NbVAu2 (P4/mmm) by HSE06 → mean density of states in a window of roughly ±0.2 eV centred on EF 0.623 states/eV per atom, ⟨vF⟩ 4.882 10⁵ m/s
BeSe (P4/nmm), +1% uniaxial strain along [100], other dimensions held by LDA (remark: without LO-TO splitting) → highest optical phonon frequency at Γ 616 cm⁻¹; vs measured: BeSe (F-43m): highest zone-centre phonon 501 cm⁻¹ (film, Raman scattering)
orthorhombic Sc3GaN4 (Pmmm) by PBEsol → formation energy -1.6 eV per atom
orthorhombic Ca4Au4Bi3As (Imm2) by PBEsol → lowest zone-center optical phonon frequency (negative if imaginary) -36.17 cm⁻¹
orthorhombic GaIn4As3N2 (Imm2) by r2SCAN → largest normal-mode wavenumber at the simulation cell's Brillouin-zone center 578.3 cm⁻¹, formation energy referenced to the Imm2 phases of GaIn4N5 and GaIn4As5 120.3 meV per atom
cubic Sr6AlFeO2 (Fm-3m), -1% uniaxial deformation along [111] by PBEsol → lowest zone-center optical phonon frequency (negative if imaginary) -36.88 cm⁻¹
CuY3N (Pm-3m) by PBEsol → mean density of states in a window of roughly ±0.2 eV centred on EF 1.258 states/eV per atom, isotropic shear modulus μ (Hill approximation) 41.17 GPa, Hill-averaged Young's modulus 107.2 GPa, elastic stiffness constant C11 145.1 GPa, elastic stiffness constant C12 62.30 GPa, elastic stiffness constant C44 41.02 GPa
Zn3Cd2In2S8 (F222), -1.2% biaxial strain in the (001) plane by HSEsol (remark: without LO-TO splitting) → highest optical phonon frequency at Γ 347 cm⁻¹
tetragonal CaZn2GeSi (I-4m2) by GAM → volume per atom 19 Å³/atom
orthorhombic Ti2TaSn (Cmcm) by HSE06 (remark: without LO-TO splitting) → highest optical phonon frequency at Γ 298 cm⁻¹
RuB2 (Pmmn), +0.5% biaxial strain in the (100) plane by PBEsol+DMFT → calculated VBM–CBM gap 0.0 eV; vs measured: unstrained RuB2 (Pmmn): band gap 0 eV (a metal, no gap)
TaW2Mo (F-43m) by LDA → formation energy -0.1 eV per atom
trigonal YGa2Ge2 (P-3m1) by HSE06 → mean density of states in a window of roughly ±0.2 eV centred on EF 0.229 states/eV per atom
ilmenite-type sodium niobium oxide (R-3), under biaxial strain of +2% in the (0001) plane by r2SCAN → lattice parameter along the a axis 5.449 angstrom, c-axis lattice parameter 15.36 angstrom, ρ_calc 4.135 g/cm³, average nearest-neighbour interatomic distance 1.996 angstrom, shortest O nearest-neighbour distance 1.897 angstrom, d_max from O to its first coordination shell 1.897 angstrom; vs measured: unstrained NaNbO3 (R-3): a = 5.343, c = 15.649 Å (time-of-flight powder neutron diffraction); unstrained NaNbO3 (orthorhombic, Pbcm): density 4.55 g/cm³
Y2RuPdZn (Imm2) by PBEsol (remark: without LO-TO splitting) → highest optical phonon frequency at Γ 229 cm⁻¹
B2 nickel monoaluminide by LDA → volume per atom 11 Å³/atom; vs measured: volume 11.96 Å³/atom (diffraction)
rhombohedral Ba2NF (R-3m), under biaxial strain of +0.8% in the (0001) plane by PBEsol → strain energy per atom 0.853 meV per atom, mean in-plane stress (negative in compression) 0.763 GPa
orthorhombic Ta2NbSi (Ama2) by LDA → mean density of states in a window of roughly ±0.2 eV centred on EF 1.118 states/eV per atom
tetragonal Fr3LaF6 (I4/m) by r2SCAN → effective mass of electrons 0.42 m_0
monoclinic MnGaP2O8 (C2), at the lattice parameters of AlGaP2O8 by HSE06 → calculated VBM–CBM gap 2.5 eV
rhombohedral Y2ZnPd3 (R-3m) by PBEsol → elastic stiffness constant C33 219.0 GPa, elastic stiffness constant C44 31.69 GPa, Poisson's ratio (Hill) 0.324, polycrystalline P-wave velocity 4.652 km/s, speed of sound (shear waves, polycrystal) 2.373 km/s, Debye temperature from elastic constants 301.7 K
trigonal YZrPd2Sb2 (P-3m1) by PBEsol → lowest zone-center optical phonon frequency (negative if imaginary) -39.49 cm⁻¹
trigonal CsLiZrF6 (P312) by PBEsol → elastic stiffness constant C13 14.32 GPa, elastic stiffness constant C33 34.18 GPa, elastic stiffness constant C44 10.31 GPa, Poisson's ratio (Hill) 0.312, polycrystalline P-wave velocity 3.266 km/s, speed of sound (shear waves, polycrystal) 1.707 km/s
monoclinic ScYN2 (P2/m) by HSE06 → calculated VBM–CBM gap 1.0 eV